DFT results

| Compound | Space group | Case | Method | Remark | Result | expt. |
|---|---|---|---|---|---|---|
| W5Pt | Cmmm, #65 | - | BEEF-vdW | - | calculated band gap 0.00 eV | - |
| MoP (molybdenum phosphide) | P-6m2, #187 | +3% biaxial strain in the (11-20) plane | LDA | without LO-TO splitting | maximum zone-center phonon frequency (no LO-TO splitting) 389 cm-1 | unstrained MoP (P-6m2): highest zone-centre phonon = 409 cm⁻¹ (single crystal, Raman at room temperature) |